DFT results

* tetragonal Ru₄Pt₂NiAl₇ (space group P4mm, No. 99): LDA (VWN) calculated VBM–CBM gap 0.00 eV
* ZrMnSi (space group Pmc21): DFT-PBE E_f -0.70 eV atom⁻¹
* NbMo₂ReS₈, 2D slab, in-plane ε_xx = ε_yy = +3%: RPBE ionization potential 5.40 eV
* high quartz (silica), +3% (11-20) biaxial strain, out-of-plane dimension fixed: DFT (LDA) strain energy per atom 23.34 meV/atom, mean in-plane stress σ_∥ (positive = tensile) 8.968 GPa
* monoclinic TiSiGe (space group C2/m, No. 12), (001)-plane biaxial strain: +1.2%: DFT-PBEsol longest Ti–X distance (X = first-shell neighbor) 2.950 angstrom, out-of-plane strain ε_⊥ for the (001) orientation -0.669 %
* β-silicon carbide, [110] axis strained uniaxially by +1%: DFT-PBEsol volume 10.4 Å^3/atom; vs lab value: unstrained SiC (F-43m): volume = 10.35 Å³/atom (diffraction)
* α-ZrSi (space group Pnma), +3.38% shear strain between [010] and [100]: PET-OMat-S (machine-learned potential) strain energy per atom 8.437 meV/atom, shearing stress 4.525 GPa
* orthorhombic ordered Sn₀.₅Ge₀.₅O₂ (space group Cmmm, No. 65), [001] axis strained uniaxially by +3%: rigid-ion Morse (force field) volume 10.8 Å^3/atom